Calculated properties

Formula	Symmetry	Case	experiment	Method	Remark	Calculated band gap E<sub>g</sub> [eV]
RbY(TeO<sub>3</sub>)<sub>2</sub>	Pnma	-	-	PBE0	-	5.2
KPb2Cl5	P21/c	-	band gap 4.79 eV (monoclinic)	HSEsol	it relaxed far from the starting structure	4.5
Ga4SnSe7	Pc	on the r2SCAN+rVV10 structure	band gap 2.55 eV (monoclinic, single crystal)	HISS	-	2.9
PbCu<sub>2</sub>O<sub>2</sub> (lead copper oxide)	C2/c	-	band gap 1.7 eV (powder, optical measurement)	vdW-DF-cx	-	0.5
cubic ZnTe	-	based on the r²SCAN-rVV10 crystal structure	band gap 2.25 eV (cubic, 300 K)	B3LYP	-	2.5
Ba<sub>3</sub>P<sub>3</sub>O<sub>10</sub>Cl	Pca2<sub>1</sub>	r2SCAN-optimized structure	-	DFT-HSE06	-	7.0
orthorhombic LaInO<sub>3</sub>	Pnma	-	-	HSE06+D3	-	4.5
Li<sub>2</sub>WO<sub>3</sub>(TeO<sub>3</sub>)	P2<sub>1</sub>/c	-	-	revPBE+D3	-	3.5
Tl2CdSnSe4	I-42m	on the r2SCAN+rVV10 structure	band gap 1.32 eV (300 K, optical absorption)	evGW0	-	1.6
Cs<sub>2</sub>Hg<sub>3</sub>S<sub>4</sub> (cesium mercury sulfide)	Ibam	-	band gap 2.8 eV	rev-vdW-DF2	-	1.7
SiI<sub>4</sub>	Pa-3	-	-	optB86b-vdW	-	2.5
SrSn<sub>2</sub>Se<sub>4</sub> (strontium tin selenide)	Fdd2	-	-	DFT-PBE	-	1.0
NiTa<sub>2</sub>O<sub>6</sub> (nickel tantalum oxide)	P4<sub>2</sub>/mnm	-	-	DFT (LDA)	-	1.0
α-BeCl2	Ibam	-	-	DFT-HSE06	-	7.6
Bi<sub>2</sub>CdS<sub>4</sub> (bismuth cadmium sulfide)	C2/m	based on the r²SCAN-rVV10 crystal structure	-	CAM-B3LYP	-	4.4
LuFe<sub>2</sub>O<sub>4</sub> (lutetium iron oxide)	R-3m	-	optical gap 0.5 eV (roughly, the onset of charge transfer from Fe²⁺ to Fe³⁺, at an unstated temperature, from optical transmittance, on a single crystal)	HSE06+D3	D3 may have made this false	1.6
zinc-blende BeTe	-	r2SCAN-optimized structure	band gap 2.8 eV	G0W0 from HSE06	-	3.3
BaMn<sub>2</sub>P<sub>2</sub> (barium manganese phosphide)	I4/mmm	-	-	AM05	-	0.0
CdI2-type TiTe<sub>2</sub>	-	-	band gap 0 eV (metallic, no gap)	HSE06+D3	-	0.0
CsCl-type CsBr	Pm-3m	based on the r²SCAN-rVV10 crystal structure	band gap 7.3 eV	G0W0 from HSE06	-	7.6
hexagonal La<sub>2</sub>O<sub>2</sub>S	P-3m1	r2SCAN-optimized structure	-	G0W0 from HSE06	-	4.8
Na<sub>2</sub>Ga<sub>2</sub>GeS<sub>6</sub>	Fdd2	r2SCAN-optimized structure	band gap 3.1 eV (orthorhombic)	DFT-HSE06	-	3.9
ICl	P2<sub>1</sub>/c	-	-	revPBE	it relaxed far from the starting structure	2.0
α-Na<sub>3</sub>SbS<sub>4</sub>	-	-	-	r2SCANh	-	3.1
Zn<sub>2</sub>Mo<sub>3</sub>O<sub>8</sub> (zinc molybdenum oxide)	P6<sub>3</sub>mc	-	band gap 1.9 eV	r2SCAN+D4	-	1.9
LiN3	C2/m	-	-	vdW-DF-cx	-	3.7
columbite NiNb<sub>2</sub>O<sub>6</sub>	-	lattice parameters and atomic positions from r2SCAN+U	band gap 2.2 eV (columbite-type orthorhombic)	r2SCANh	-	3.8
Rb3Nb2AsSe11	Cc	on the r2SCAN+rVV10 structure	-	B3LYP	-	2.4
OsO2	P42/mnm	-	-	PBE0	-	1.2
α-SnS	Pnma	-	band gap 1.08 eV (300 K, optical absorption)	r2SCAN0	-	2.2
TiBr<sub>2</sub> (titanium bromide)	P-3m1	-	-	r2SCAN+D4	-	0.8
Tl<sub>3</sub>TaS<sub>4</sub> (thallium tantalum sulfide)	I-43m	-	band gap 2.6 eV	revPBE+D3	D3 may have made this false	2.6